Computed values

formula & space group & case & measured & theory & remark & result \\
\hline
LiGaSe2 & R3m & (11-20) surface, 4.1 Å film & - & PET-OMAD-S (machine-learned potential) & - & surface energy 0.23 J/m² \\
trigonal GeBi₂Sb₂Te₇ & P3m1, #156 & - & - & HSE06@PBE & - & calculated widest gap near the Fermi level 0.428 eV; calculated gap between filled and empty levels 0.428 eV \\
LiNbO3-type LiTaO₃ & - & - & smallest direct gap = 4.9 eV (298 K) & PBE0@PBE & - & calculated smallest direct gap 6.353 eV \\
CdZn3SeSTe2 & Cm & - & - & PBE & - & hole mass (harmonic mean over directions) 0.192 m_e; shear modulus (Hill average) 21.49 GPa; Young's modulus (Hill average) 56.11 GPa; highest zone-centre vibration of the computed cell 244.3 cm⁻¹; energy of mixing from CdZn3Se2Te2 and CdZn3S2Te2 in the Cmm2 structure 1.174 meV/atom \\
tetragonal BiOBr & P4/nmm, #129 & - & volume = 20.64 Å³/atom (diffraction) & vdW-DF-cx & - & volume 20.5 Å³ per atom \\
YIn3 & - & (111) film, about 11 Å thick, with Pb for the outermost In & - & HSEsol & - & calculated band gap 0.00 eV \\
rhombohedral CsCrS₂ & R3̄m, #166 & (112̄0) slab, 7.3 Å thick & - & HSE06 & - & calculated band gap 1.55 eV \\
monoclinic PtIrPd₂Ge₂Si₂ & Pm, #6 & - & - & MACE-MPA-0 (machine-learned potential) & - & formation energy -0.52 eV per atom \\
tetragonal CsMn₂P₂ & I4/mmm, #139 & - & ordered moment = 2.94 μB (for Mn, 3.5 K, neutron powder diffraction) & PBEsol & - & density of states within about 0.2 eV of the Fermi level 0.669 states/eV per atom; spin polarisation near the Fermi level -65.19 %; largest spin moment on one atom 1.792 μB \\
rhombohedral ordered PbS₀.₆Se₀.₄ & R3̄m, #166 & (112̄0) slab, 8.5 Å thick & - & LDA & doubtful: it includes the strain energy of another functional's geometry & surface energy 0.44 J/m² \\
cubic ordered Ta₀.₅Nb₀.₅ & Pm3̄m, #221 & - & - & optB88-vdW & - & density of states within about 0.4 eV of the Fermi level 1.387 states/eV per atom \\
Pd2Si & P31m & - & - & r2SCAN & - & density of states within about 0.4 eV of the Fermi level 0.188 states/eV per atom \\